DFT results

Compound	Space group	System	Method	Result	measured
RuIrCo	I4mm	-	PBEsol	length of lattice vector a 2.645 Å; lattice parameter c 10.81 Å	-
orthorhombic Fe4PtPd3	No. 65	-	r²SCAN	length of lattice vector a 5.435 Å; cell parameter along the b axis 7.445 Å; lattice parameter c 5.437 Å	-
Zn13Al2	R-3m	-	r²SCAN	length of lattice vector a 7.083 Å; lattice parameter c 17.21 Å	-
monoclinic BaSe3	No. 7	-	PBEsol	length of lattice vector a 5.173 Å; cell parameter along the b axis 7.771 Å; lattice parameter c 7.937 Å	-
tetragonal Rb2TlCl5	No. 107	-	HSE06	length of lattice vector a 7.788 Å; lattice parameter c 9.429 Å; D_calc 3.209 g/cm^3; average nearest-neighbor distance 2.759 Å; average bond length from Rb to its 10 closest atoms 3.693 Å	-
tetragonal MnFe2Al	No. 139	Cr_Fe defect, site fraction 1/16	PBEsol	length of lattice vector a 3.967 Å; lattice parameter c 5.604 Å; average distance from the impurity site to the 8 nearest atoms 2.443 Å; volume change per atom 0.665 %	-
Y2C3N6	C2/m	Mn-on-Y substitution, Mn doping level: 12.5%	r²SCAN	length of lattice vector a 14.41 Å; cell parameter along the b axis 3.725 Å; lattice parameter c 5.212 Å; average distance from the impurity site to the 7 nearest atoms 2.288 Å; volume change per atom -1.397 %	-
monoclinic In4Al2NP5	No. 6	Sn_P defect (site 4 of 5), site fraction 1/10	r²SCAN	length of lattice vector a 6.897 Å; cell parameter along the b axis 3.962 Å; lattice parameter c 9.942 Å; average distance from the impurity site to the 4 nearest atoms 2.678 Å; volume change per atom 2.660 %	-
Na2SrSnI6	R3	Te substituting for I (site 1 of 2), 1 in 18	HSE06	length of lattice vector a 8.125 Å; lattice parameter c 21.97 Å; average distance from the impurity site to the 4 nearest atoms 3.144 Å; volume change per atom -0.728 %	-
monoclinic ordered Sn1.5Ge3.5C	No. 8	Sb_Sn defect (site 1 of 3), site fraction 1/9	r²SCAN	length of lattice vector a 14.25 Å; cell parameter along the b axis 3.954 Å; lattice parameter c 9.517 Å; average distance from the impurity site to the 4 nearest atoms 2.635 Å; volume change per atom 0.227 %	-
PdCu6Zn	P-6m2	Mn substituting for Pd, 1 in 6	r²SCAN	length of lattice vector a 5.160 Å; lattice parameter c 4.220 Å; average distance from the impurity site to the 12 nearest atoms 2.580 Å; volume change per atom -0.083 %	-
tetragonal InAl2BN4	No. 111	Ti_In defect, site fraction 1/8	r²SCAN	length of lattice vector a 4.389 Å; lattice parameter c 4.291 Å; average distance from the impurity site to the 4 nearest atoms 1.888 Å; volume change per atom 0.828 %	-
hexagonal V5BGe3	No. 193	Ti_V defect (8-fold site), site fraction 1/20	r²SCAN	length of lattice vector a 7.313 Å; lattice parameter c 4.925 Å; average distance from the impurity site to the 8 nearest atoms 2.556 Å; volume change per atom 0.709 %	-
VPdTe4	-	Cr_V defect in a sheet, site fraction 1/6	PBEsol	length of lattice vector a 3.653 Å; cell parameter along the b axis 6.152 Å; height difference Δz between the highest and lowest atoms 3.873 Å; average distance from the impurity site to the 6 nearest atoms 2.629 Å; relative change in area per atom 0.211 %	-
cubic PdGa	No. 198	-	r²SCAN	length of lattice vector a 4.904 Å	a = 4.897 Å (295 K, Guinier powder X-ray diffraction)
Hf2TiN2	C2/m	-	r²SCAN	length of lattice vector a 10.05 Å; cell parameter along the b axis 4.616 Å; lattice parameter c 6.152 Å; D_calc 11.04 g/cm^3; average nearest-neighbor distance 2.109 Å; conventional unit cell angle β 114.1 degrees	-